DFT results

Calculations on CuCo2Hf4 (space group R-3m) with SCAN yield a calculated band gap of 0.00 eV. Calculations on HgCdTl4S4 (space group P2/m) with DFT (r2SCAN) yield a calculated band gap of 1.19 eV. Calculations on kesterite-type CZTSe (shear strain of +3% between the [100] and [001] directions) with DFT (PBEsol) yield a calculated band gap of 0.00 eV. Experiment gives unstrained Cu2ZnSnSe4 (tetragonal (kesterite or stannite), I-4) a band gap of 0.95 eV (300 K, spectroscopic ellipsometry). With hybrid DFT (HSE06), we obtain for AlGa2N2P (space group P3m1) (P = 10 GPa) a calculated band gap of 0.00 eV. With hybrid DFT (HSE06), we obtain for TiCdCu2Te4 (space group I-42m) a calculated band gap of 1.14 eV. With r2SCAN+SOC, we obtain for CuIn2SbSe2 (space group I-4m2) a calculated band gap of 0.00 eV. With M05-2X, we obtain for Na2CsAs (space group Pmmn) a calculated band gap of 2.58 eV. Calculations on silver dicyanamide (space group Pnma) with GAM yield a calculated band gap of 3.68 eV. Calculations on Cu2Pd4YSi (space group R-3m) ((0001) in-plane biaxial strain of -0.75%) with DFT (PBEsol) yield a calculated band gap of 0.00 eV. Calculations on Al3AgPr (space group I4mm) with hybrid DFT (HSE06) yield a calculated band gap of 0.00 eV. Calculations on C8H18As2O4 (space group C2/m) (P = 2 GPa) with HSE06+D3 yield a calculated band gap of 5.40 eV. Calculations on C10H18Br2N4O2Sn (space group P-1) with HSE06+D3(BJ) yield a calculated band gap of 4.88 eV. Calculations on Ti2HfSe6 (space group C2/m) with HSE06+D3(BJ) (remark: doubtful) yield a calculated band gap of 0.25 eV. Calculations on Si2CSn (space group Ama2) with hybrid DFT (HSE06) yield a calculated band gap of 0.00 eV. With evGW0@PBEsol, we obtain for sodium octafluorotantalate (space group C2/c) (P = 6 GPa) a calculated band gap of 10.17 eV. With hybrid DFT (HSE06), we obtain for AgNb3 (space group P4/nmm) a calculated band gap of 0.00 eV. Experiment gives AgNb3 (phase not stated) a band gap of 0 eV (a metal, no gap). With PBE0, we obtain for Ga4InPAs4 (space group R3m) a calculated band gap of 1.52 eV. Calculations on AlB3As4 (space group R3m) with DFT (r2SCAN) yield a calculated band gap of 0.36 eV. Calculations on Ni4BSi (space group P4/mmm) with DFT-LDA yield a calculated band gap of 0.00 eV. With DFT (r2SCAN), we obtain for Al3B3N3SbP2 (space group P31m) (+1.5% biaxial strain in the (0001) plane, other dimensions held) a calculated band gap of 0.78 eV. With B3PW91, we obtain for krypton (space group P6_3/mmc) a calculated band gap of 9.22 eV. When Kr (solid, Fm-3m) is measured, the band gap is 11.7 eV (20 K, optical absorption). Calculations on C4H5BrN2O (space group P-1) with rVV10 yield a calculated band gap of 3.64 eV. Calculations on As4GeS8 (space group F-43m) with PBE0 yield a calculated band gap of 2.16 eV. With rev-vdW-DF2, we obtain for Pt3SeS3Te2 (space group P3m1) (33% unlike-species pairs, P3m1 ordering) a calculated band gap of 0.00 eV.